DFT results

TlAgHgO<sub>2</sub> (C2/c) (nonmagnetic calculation) was studied in r2SCAN+rVV10, where its formation energy equals -0.46 eV per atom.
K2NaInAs2 (Ibam) was studied in PBE, where its formation energy equals -0.50 eV per atom.
TaWTe4 (C2/m) was studied in r2SCAN+rVV10, where its formation energy equals -0.26 eV per atom.
Within PBE, CeCuGa (P-62m) is found to have a formation energy of -0.38 eV per atom.
Within r2SCAN+rVV10, Cs2AuF5 (P4/mmm) is found to have a formation energy of -2.17 eV per atom.
RbNaO (P4/nmm) was studied in rev-vdW-DF2, where its formation energy equals -1.21 eV per atom.
Within r2SCAN+rVV10, Zn<sub>3</sub>Se<sub>3</sub>·8H<sub>2</sub>O (P2<sub>1</sub>) is found to have a formation energy of -1.00 eV per atom.
Within r2SCAN, PuFeH<sub>8</sub> (Fm-3m) is found to have a formation energy of -0.10 eV per atom.
Within HSE06, SrGaSnH (P3m1) is found to have a formation energy of -0.51 eV per atom.
Within r2SCAN, SmPdTl (P-62m) is found to have a formation energy of -0.73 eV per atom.
SrCd<sub>4</sub>O<sub>5</sub> (I4/m) was studied in HSE06, where its formation energy equals -1.38 eV per atom.
Li<sub>3</sub>Mn<sub>2</sub>P<sub>2</sub>F (Imm2) was studied in r2SCAN, where its formation energy equals -1.31 eV per atom.
Within r2SCAN+U, RbMn<sub>3</sub>O<sub>6</sub> (C2/m) is found to have a formation energy of -1.97 eV per atom.
NaSO3F·H2O (P21) was studied in r2SCAN+rVV10, where its formation energy equals -1.63 eV per atom.
Within r2SCAN+U, FeF<sub>4</sub> (P4<sub>2</sub>/mnm) is found to have a formation energy of -2.04 eV per atom.
YbNi<sub>2</sub>B<sub>2</sub>C (I4/mmm) was studied in r2SCAN, where its formation energy equals -0.51 eV per atom.
Within r2SCAN, SrPd<sub>2</sub>Hg (P6<sub>3</sub>/mmc) (nonmagnetic calculation) is found to have a formation energy of -0.55 eV per atom.
SrRu<sub>2</sub>Si<sub>2</sub> (I4/mmm) (nonmagnetic calculation) was studied in r2SCAN, where its formation energy equals -0.74 eV per atom.
YIn3Cl6 (R-3) was studied in r2SCAN+rVV10, where its formation energy equals -1.64 eV per atom.
Cs<sub>3</sub>PaO<sub>4</sub> (Pmmm) was studied in r2SCAN, where its formation energy equals -2.50 eV per atom.
Within r2SCAN+U+rVV10, FeMoCl4 (P-42c) is found to have a formation energy of -1.04 eV per atom.
As measured, RuO2 (P42/mnm) has a formation enthalpy of -305.1 kJ/mol (298 K, Kubaschewski thermochemical tables). rutile-type RuO<sub>2</sub> was studied in PBEsol, where its formation energy equals -1.11 eV per atom.
cubic Ce-Pd-Bi compound CePd₆Bi (Fm3̄m) was studied in r2SCAN, where its formation energy equals -0.50 eV per atom.
Within r2SCAN, CsLa<sub>2</sub>Cl<sub>5</sub> (I4/mcm) is found to have a formation energy of -2.40 eV per atom.
Within r2SCAN, Cs<sub>2</sub>PoF<sub>6</sub> (Fm-3m) is found to have a formation energy of -2.68 eV per atom.
Within r2SCAN+D4, (As4S4)(NH3)2 (C2) is found to have a formation energy of -0.23 eV per atom.
Hg<sub>2</sub>Ti<sub>4</sub>N<sub>3</sub> (P-3m1) was studied in r2SCAN, where its formation energy equals -1.34 eV per atom.
Within r2SCAN, Ni2NbSn (Fm-3m) is found to have a formation energy of -0.20 eV per atom.
Zr<sub>3</sub>Pt<sub>4</sub>Ge<sub>4</sub> (Immm) was studied in r2SCAN, where its formation energy equals -0.87 eV per atom.
Bi2Sb4Te6Se3 (P-3m1) was studied in r2SCAN+D4, where its formation energy equals -0.23 eV per atom.
Within PBE, Hf<sub>3</sub>Ta<sub>2</sub>Si<sub>3</sub> (P6<sub>3</sub>/mcm) is found to have a formation energy of -0.73 eV per atom.
Measurements on NbO2 (I41/a) find a formation enthalpy of -796.2 kJ/mol, or -2.751 eV/atom (298 K). Within r2SCAN, NbO2 (I41/amd) is found to have a formation energy of -2.72 eV per atom.